InGaAlAs3 (Cm, no. 8), -0.5% uniaxial strain parallel to [001] | GFN1-xTB (tight binding) | mean atomic volume 24 Å³/atom
PbGeSi10 (Cm, no. 8) | PET-OMat-S (machine-learned potential) | mean atomic volume 22 Å³/atom
FePt2Cu (Pmmm, no. 47), +2% uniaxial strain parallel to [010] | PBEsol | mean atomic volume 14 Å³/atom
Mg4Ni3 (C2/m, no. 12) | MACE-MPA-0 (machine-learned potential) | mean atomic volume 16 Å³/atom
PtS (P42/mmc), -3% biaxial strain in the (100) plane | PBEsol | mean atomic volume 18 Å³/atom; vs measured: unstrained PtS (P42/mmc): volume 18.36 Å³/atom (diffraction)
CaCu5-type LaCo5, -0.5% uniaxial strain parallel to [1-100] | PBEsol | mean atomic volume 14 Å³/atom; vs measured: unstrained LaCo5 (P6/mmm): volume 14.96 Å³/atom (diffraction)
PbCaZrSnO6 (F-43m, no. 216) | PBEsol | mean atomic volume 14 Å³/atom
In3Ga2N4As (R3m, no. 160) | LDA | mean atomic volume 16 Å³/atom
Mg4CGe (P4/mmm, no. 123) | SevenNet-l3i5 (machine-learned potential) | mean atomic volume 17 Å³/atom
2H-tungsten diselenide, external pressure of 1 GPa | PBE+D3(BJ) | mean atomic volume 19 Å³/atom; vs measured: WSe2 (P63/mmc) at ambient pressure: volume 20.26 Å³/atom (diffraction)
GdRu2Pb2 (I4/mmm, no. 139) | r2SCAN | mean atomic volume 23 Å³/atom
Fe3NiP4 (Pm, no. 6), +3% uniaxial strain parallel to [100] | optB88-vdW | mean atomic volume 12 Å³/atom
Mn4CrSbO8 (C2, no. 5) | PBE+U | mean atomic volume 13 Å³/atom
AuBi (P4/mmm, no. 123) | PBEsol | mean atomic volume 23 Å³/atom
In (P63/mmc) | WC | mean atomic volume 26 Å³/atom; vs measured: In (I4/mmm): volume 26.02 Å³/atom (diffraction)
La2AlLuO6 (Pm, no. 6), +1.6% (001) biaxial strain | PBE | mean atomic volume 17 Å³/atom
Ti2NbVN4 (Pmmm), -3% biaxial strain in the (001) plane | GFN1-xTB (tight binding) | mean atomic volume 8 Å³/atom
CrVO4-type PVO4 (Cmcm), -2.4% uniaxial strain along [100] | PBE (remark: not the ground state) | mean atomic volume 11 Å³/atom; vs measured: unstrained PVO4 (Cmcm): volume 10.65 Å³/atom (diffraction)
CoPd (P3m1, no. 156), +2.4% uniaxial strain parallel to [0001] | EAM (force field) | mean atomic volume 13 Å³/atom
ordered W0.5Mo0.5S1.5Se0.5 (P3m1, no. 156), -1.5% (0001) biaxial strain | PBE+D3(BJ) | mean atomic volume 17 Å³/atom
ZnHgSeTe (Pmm2) | PBE | mean atomic volume 30 Å³/atom
CdSn2GeO4 (Cm) | rev-vdW-DF2 | mean atomic volume 16 Å³/atom
ordered Ba0.5Ca0.5Sb2 (Pm, no. 6), -0.8% (001) biaxial strain | PET-OMat-S (machine-learned potential) | mean atomic volume 33 Å³/atom
Sn (I4/mmm) | PBE | mean atomic volume 39 Å³/atom; vs measured: Sn (I41/amd): volume 27.06 Å³/atom (298 K, diffraction)